First-principles data

## cubic MgIrCuGa in F-43m
HSE12s results
remark: without LO-TO splitting
top zone-centre optical mode: 312 cm-1

## tetragonal Lu2Pd2PBiO2 in P4mm, with the lattice vectors of La2Pd2PBiO2
GGA-PBEsol results
density of states N(E) averaged over approximately EF ± 0.2 eV: 0.613 states/eV per atom

## rhombohedral SnBi2Se2Te2 in R3m, +0.8% (0001) biaxial strain
r2SCAN+rVV10 results
lowest zone-center optical phonon frequency (negative if imaginary): 29.85 cm-1

## L10 AuCu in P4/mmm, under uniaxial strain of -2.4% in the [001] direction
revTPSS results
density of states N(E) averaged over approximately EF ± 0.2 eV: 0.296 states/eV per atom

## orthorhombic HfCoZnIn in Imm2
PET-OMat-S (machine-learned potential) results
frequency of the highest optical mode at Γ in the computed cell: 199.1 cm-1

## orthorhombic ordered Si0.5Ge0.5 in Fmmm
PET-OMAD-S (machine-learned potential) results
remark: without LO-TO splitting
top zone-centre optical mode: 482 cm-1
measured: Si0.5Ge0.5 (diamond-type random alloy, Fd-3m): highest zone-centre phonon 490 cm⁻¹ (film, 300 K, Raman scattering)

## monoclinic Be2Sn2BiSb3 in C2
r²SCAN results
average volume per atom: 29 Å3/atom

## NbAu in Pmma
SevenNet-0 (machine-learned potential) results
average volume per atom: 18 Å3/atom

## monoclinic NaAgIn2S2Te2 in C2
GGA-PBEsol results
CBM effective mass: 0.12 m_0

## AgReO4 in I41/a
GGA-PBEsol results
remark: without LO-TO splitting
top zone-centre optical mode: 913 cm-1
measured: highest zone-centre phonon 943 cm⁻¹ (powder, Raman)

## tetragonal La2Cu in I4/mcm
HSEsol results
density of states N(E) averaged over approximately EF ± 0.2 eV: 0.956 states/eV per atom
Hill-averaged shear modulus GH: 6.16 GPa
Young's modulus (Voigt–Reuss–Hill average): 17.56 GPa
single-crystal elastic constant C11: 58.90 GPa
single-crystal elastic constant C12: 46.99 GPa
single-crystal elastic constant C13: 31.42 GPa

## trigonal Ta2TiSi2C5 in P3m1
HSE results
lowest zone-center optical phonon frequency (negative if imaginary): 56.52 cm-1

## rhombohedral GeSi6C in R3m, under uniaxial strain of +2.4% in the [1-100] direction
GGA-PBEsol results
lowest zone-center optical phonon frequency (negative if imaginary): 82.45 cm-1

## hexagonal ScMnGe in P-62m
HSE results
average volume per atom: 18 Å3/atom

## tetragonal ScY3Ag2 in P4/mmm, with the lattice vectors of LaY3Ag2
r²SCAN results
density of states N(E) averaged over approximately EF ± 0.2 eV: 1.204 states/eV per atom
polarization-averaged intraband plasma energy: 3.381 eV
ωp (basal plane): 3.864 eV
ρ × λ (directional average): 14.46 10⁻¹⁶ Ω m²
(ρλ)_ab: 11.33 10⁻¹⁶ Ω m²
bulk resistivity × MFP, c direction: 32.33 10⁻¹⁶ Ω m²

## tetragonal Sm2ZnGa in P4/mmm
GGA-PBEsol results
total magnetic moment per atom: 3.0 μB/atom

## triclinic Ag2ZnSiSeS3 in P1
GGA-PBEsol results
CBM effective mass: 0.17 m_0

## orthorhombic LaPd4Cu in Cmmm
GGA-PBEsol results
enthalpy of formation: -0.6 eV atom⁻¹

## cubic TaIrSi in F-43m
HSE results
enthalpy of formation: -0.9 eV atom⁻¹

## cubic Cr4PtGaS8 in F-43m
PET-OMat-S (machine-learned potential) results
average volume per atom: 18 Å3/atom

## Cs2KInCl4 in P2/m
DFT-LDA results
enthalpy of formation: -1.8 eV atom⁻¹

## chalcopyrite CuGaSe2, at 2 GPa
PET-OMAD-S (machine-learned potential) results
average volume per atom: 21 Å3/atom
measured: CuGaSe2 (I-42d) at ambient pressure: volume 21.76 Å³/atom (293 K, diffraction)

## tetragonal Mg2HfRh4In in P4/mmm
GGA-PBEsol results
remark: doubtful: the average over energy may be far from the value at the Fermi level itself, and can even change the other way
density of states N(E) averaged over approximately EF ± 0.2 eV: 0.214 states/eV per atom

## tetragonal ordered Mg0.4Cd0.6Se in I-4m2
r²SCAN results
lattice parameter a: 4.292 Å
c-axis length: 30.16 Å
ρ: 4.666 g cm⁻³
avg. NN distance rNN: 2.608 Å
shortest center-to-vertex distance in the Cd coordination polyhedron: 2.651 Å
longest center-to-vertex distance in the Cd coordination polyhedron: 2.655 Å

## tetragonal LaAgMo2O8 in I-4, at 5 GPa
MS1 results
theoretical bandgap energy: 2.4 eV

## triclinic Li6Cl2IBr3 in P1
r²SCAN results
ρ: 2.697 g cm⁻³
avg. NN distance rNN: 2.445 Å
lattice parameter a: 7.094 Å
lattice constant b: 7.100 Å
c-axis length: 7.137 Å
average distance from I to its 4 nearest neighbors: 2.733 Å

## rhombohedral CuNO3 in R-3c
GGA-PBEsol results
Debye temperature (elastic): 370.5 K

## tetragonal MoMnAl in I4mm
GGA-PBEsol results
lowest zone-center optical phonon frequency (negative if imaginary): 242.0 cm-1

## rhombohedral In2BiS in R-3m
HSE results
remark: doubtful: it relaxed to a cell whose proportions differ from the given one's by over 8%
single-crystal elastic constant C13: 49.04 GPa
single-crystal elastic constant C33: 61.12 GPa
single-crystal elastic constant C44: 21.67 GPa
ν (Hill average): 0.400
longitudinal sound velocity vl (polycrystalline): 3.050 km s⁻¹
transverse wave speed cT in a polycrystalline solid: 1.245 km s⁻¹

## cubic Li2MgIn in Fm-3m
GGA-PBEsol results
room-temperature resistivity: 9 μΩ-cm

## cubic CaLaCdCu in F-43m
r²SCAN results
ρ: 5.610 g cm⁻³
avg. NN distance rNN: 3.243 Å
lattice parameter a: 7.490 Å
average distance from the Cd site to its 8 nearest neighbors: 3.243 Å

## monoclinic Mg2NiN2 in C2/m
GGA-PBEsol results
average volume per atom: 12 Å3/atom